DFT results

[optB88-vdW] Ni2ZrGeN4 in Cm: volume = 15.5 Å³ per atom
[GGA-PBEsol] monoclinic Ga3P2As in #8, Cm-ordered: density = 4.582 g/cm³, mean distance to the nearest neighbour = 2.366 Å, lattice constant a = 6.746 Å, lattice constant b = 11.69 Å, lattice constant c = 6.748 Å, β of the conventional cell = 109.5 °
[DFT-LDA] CoZnCr4O8 in F-43m: largest spin moment on one atom = 2.690 μB
[HSE06 hybrid DFT] monoclinic GeSi2O6 in #5: calculated band gap = 6.50 eV
[PET-MAD-S 1.6 (machine-learned potential)] orthorhombic TiMo2Co2Si3 in #63, pressure: 2 GPa: volume = 12.9 Å³ per atom
[PBEsol+D3(BJ)] vacancy-ordered double perovskite Rb2SnCl6: calculated smallest direct gap = 2.286 eV; vs measured: optical gap = 4.42 eV (powder, diffuse reflectance)
[DFT-LDA] H2FeO2, 2D sheet: largest spin moment on one atom = 3.580 μB
[GGA-PBE] CrB-type CuZr (remark: doubtful: it includes the strain energy of another functional's geometry): formation energy = -0.13 eV per atom
[PBE+D3(BJ)] W3MoS8 in P-6m2: electron effective mass = 0.57 electron masses
[GGA-PBE] rhombohedral ordered Ta0.2Nb0.8C in #166, (0001) biaxial strain, ε = +4.5% (remark: doubtful: the k-mesh, or the interpolation on it, may be too coarse): density of states within about 0.2 eV of the Fermi level = 0.415 states/eV per atom
[PBE+D3(BJ)] trigonal PbIn4Te7 in #164, at the lattice parameters of PbBi4Te7: density of states within about 0.4 eV of the Fermi level = 0.321 states/eV per atom
[GGA-PBE] rhombohedral Bi7Sb in #160, under uniaxial strain of -1% in the [0001] direction: lattice constant a = 9.136 Å, lattice constant c = 12.02 Å, density = 9.085 g/cm³, mean distance to the nearest neighbour = 3.066 Å, shortest distance from Bi to its first shell of neighbours = 3.031 Å, longest distance from Bi to its first shell of neighbours = 3.104 Å